## trigonal VBaNaF6 in No. 149
LDA results
lowest zone-center optical phonon frequency (negative if imaginary): -39.60 cm^-1

## rhombohedral Sr2SeI2 in No. 166
LDA results
remark: without LO-TO splitting
maximum zone-center phonon frequency (no LO-TO splitting): 175 cm^-1

## Cd2Hg2STe3 in P3m1, -1% biaxial strain in the (0001) plane
PBEsol results
atomic volume: 31.6 Å³ per atom

## trigonal Mg2Hg2SSe3 in No. 156
PBEsol results
atomic volume: 26.6 Å³ per atom

## tetragonal In5Zr4Al in No. 123
PET-OMAD-S (machine-learned potential) results
atomic volume: 21.2 Å³ per atom

## Mn2Pt3Zn in P-3m1
PBEsol results
remark: not the ground state
magnetization M: 1.44 μB per atom

## β-FeSi2, (100)-plane biaxial strain: -3%
PBEsol results
computed E_g: 0.71 eV
experiment: unstrained FeSi2 (Cmce): band gap = 0.88 eV (thermal gap extrapolated to 0 K, intrinsic resistivity)

## CrN2 in P63/mmc
PET-OMat-S (machine-learned potential) results
compression modulus: 341 GPa
experiment: bulk modulus = 286 GPa (in situ high-pressure X-ray diffraction)

## orthorhombic PdYMg in No. 62
LDA (VWN) results
computed E_g: 0.00 eV

## orthorhombic HgAg2Pd4 in No. 71
r2SCAN results
atomic volume: 16.3 Å³ per atom

## Cd3ZnS2Te2 in Pm
r2SCAN results
directional harmonic mean hole mass ⟨1/m_h*⟩⁻¹: 0.253 m₀

## Mg3TeSe2 in Immm, +2% biaxial strain in the (010) plane, other dimensions held
r2SCAN results
directional harmonic mean hole mass ⟨1/m_h*⟩⁻¹: 0.534 m₀
strain energy: 7.509 meV atom⁻¹
mean in-plane stress (negative in compression): 2.569 GPa

## β-InSe in No. 194
rev-vdW-DF2 results
computed E_g: 0.22 eV
experiment: band gap = 1.34 eV (12 K, photoluminescence)

## orthorhombic PbBaAsCl in No. 25
rVV10 results
electronic density of states near the Fermi level (within about 0.2 eV): 0.368 states/eV per atom

## tetragonal CoPd2Mn in No. 139
PBEsol+DMFT results
largest long-lived d-shell local moment in the paramagnetic state: 3.885 μ_B
largest unscreened (instantaneous) d-shell local moment: 3.987 μ_B

## SnMo3SSe7 in P3m1
SG4 results
remark: doubtful: it includes the strain energy of another functional's geometry
E_form: -0.50 eV atom⁻¹

## orthorhombic Cu2W3Ta in No. 65, uniaxially strained by -3% along [010]
PBEsol results
electronic density of states near the Fermi level (within about 0.2 eV): 0.648 states/eV per atom
strain energy: 10.61 meV atom⁻¹
stress along the uniaxial loading direction (positive for tension): -7.386 GPa

## triclinic C3Se8 in No. 2
PET-OMat-S+D3(BJ) (machine-learned potential) results
atomic volume: 22.5 Å³ per atom

## trigonal In4NPAs2 in No. 156, at p = 2 GPa
LDA results
electronic density of states near the Fermi level (within about 0.2 eV): 0.103 states/eV per atom

## hexagonal K2Cs4SbP in No. 187, uniaxially strained by -1% along [0001]
r2SCAN results
strain energy: 0.344 meV atom⁻¹
stress along the uniaxial loading direction (positive for tension): -0.208 GPa

## Hf4Fe3Ir in P4/mmm
MACE-MPA-0 (machine-learned potential) results
Voigt–Reuss–Hill shear modulus: 67.76 GPa
Hill-averaged Young's modulus: 176.6 GPa
C11: 235.7 GPa
C12: 94.58 GPa
C13: 112.2 GPa
C33: 233.6 GPa

## rhombohedral CaSbO3 in No. 148, lattice fixed to that of CaBiO3
Hartree-Fock results
onset of the high-absorption region (α ≥ 10/μm): 9.424 eV
reflectance at 589 nm: 7.251 %
refractive index at 589 nm: 1.737
optical extinction coefficient at a wavelength of 589 nm: 0.000
refractive index at 193 nm: 1.884
optical extinction coefficient at a wavelength of 193 nm: 0.000

## Pd5AuAgIn5 in Cm, +1% biaxial strain in the (100) plane
PBEsol results
electronic density of states near the Fermi level (within about 0.4 eV): 0.390 states/eV per atom
strain energy: 2.167 meV atom⁻¹
mean in-plane stress (negative in compression): 1.797 GPa

## cubic HgIr7 in No. 225
PBEsol results
Voigt–Reuss–Hill shear modulus: 164.4 GPa
Hill-averaged Young's modulus: 424.4 GPa
C11: 499.1 GPa
C12: 257.2 GPa
C44: 201.9 GPa
VRH Poisson's ratio: 0.291